DFT results

crystal, symmetry, system, theory, remark, calculated band gap E_g [eV], observed
delta-Y2S3, #11, structure from r2SCAN relaxation, evGW0, -, 3.08, band gap = 2.58 eV (monoclinic)
Rb2Zn3(SeO3)4, P21/c, on the r2SCAN structure, HSE06 with spin-orbit coupling, -, 5.64, -
hexagonal PbFe12O19 (lead iron oxide), #194, -, DFT (LDA), -, 0.00, band gap = 2.3 eV
wurtz-stannite AgCd2GaS4, -, -, vdW-DF2, -, 0.66, "optical gap = 2.15 eV (orthorhombic, 300 K)"
rhombohedral K2Mg(CO3)2, #166, -, HSEsol, -, 6.19, -
crednerite CuMnO2, -, based on the r²SCAN + U crystal structure, HLE17, -, 0.56, -
β-GeS2, -, using the r2SCAN-rVV10 relaxed structure, DD-r2SCANH with spin-orbit coupling, -, 4.19, "GeS2 (amorphous): optical gap = 3.07 eV (298 K, Tauc gap)"
tetragonal ThOTe, #129, structure from r2SCAN relaxation, B3LYP, it relaxed far from the starting structure, 1.96, "optical gap = 1.45 eV (at an unstated temperature, by optical absorption, on a single crystal)"